Simulation summary

formula	space group	system	experimental value	functional	remark	result
wurtzite CdSe	P6_3mc	-	C33 83.6 GPa (hexagonal, single crystal, constant electric field), C44 13.15 GPa (single crystal, 298 K), Poisson's ratio 0.37, longitudinal speed of sound 3.68 km/s (polycrystal, 295 K, ultrasonic pulse-echo), transverse speed of sound 1.54 km/s (single crystal, 300 K, piezoelectrically active shear mode), Debye temperature 181 K	revPBE+D3	-	elastic constant C33 72.54 GPa; elastic constant C44 10.02 GPa; Voigt-Reuss-Hill Poisson ratio ν_VRH 0.402; polycrystalline longitudinal sound velocity 3.388 km/s; polycrystalline shear wave velocity 1.373 km/s; Debye temperature (elastic) 152.4 K
Ba2FeNbO6	P4/mmm	-0.75% biaxial strain in the (001) plane	-	MACE-MPA-0 (machine-learned potential)	-	ΔE vs. the undeformed cell 1.277 meV/atom; average in-plane stress (σxx + σyy)/2 (tensile > 0) -1.981 GPa
hexagonal TiO2	P6_422	-3% biaxial strain parallel to (0001)	unstrained TiO2 (phase not stated): band gap 3.05 eV (at T above 800 K)	GGA-PBE	-	calculated E_gap 3.49 eV
tetragonal ScInN2	P4/mmm	-	-	GGA-PBEsol	doubtful	εs 61.1
AuF2	-	sheet	-	rSCAN	-	work function φ 6.29 eV
trigonal SnO2	P3_121	-	SnO2 (tetragonal, P42/mnm): formation enthalpy -580.7 kJ/mol (298 K)	r²SCAN	-	ΔEf -1.45 eV atom⁻¹
monoclinic TiSiC2	Cm	-0.8% biaxial strain parallel to (001)	-	r²SCAN	doubtful	average electron effective mass 0.58 mₑ
CuAlOSe	R3m	-	-	GGA-PBE	-	volume per atom 15.8 Å³/atom
W2Ta2SeTe7	Pm	-	-	LDA	-	density of states within about 0.4 eV of the Fermi energy 0.462 states/eV per atom
orthorhombic Ti2NbVO8	Pmmm	-0.5% biaxial strain parallel to (001)	-	PET-OMat-S (machine-learned potential)	-	ΔE vs. the undeformed cell 0.933 meV/atom; average in-plane stress (σxx + σyy)/2 (tensile > 0) -2.712 GPa
orthorhombic In2AlP2Sb	Imm2	at the lattice parameters of In2AlAs2Sb	-	PET-OMat-S (machine-learned potential)	without LO-TO splitting	maximum zone-center phonon frequency (no LO-TO splitting) 326 cm^-1
Ruddlesden-Popper Ba2SnO4	I4/mmm	+3% biaxial strain parallel to (001)	-	PET-OMat-S (machine-learned potential)	-	wavenumber of the lowest-lying optical phonon at the Brillouin zone centre (negative if imaginary) 29.32 cm^-1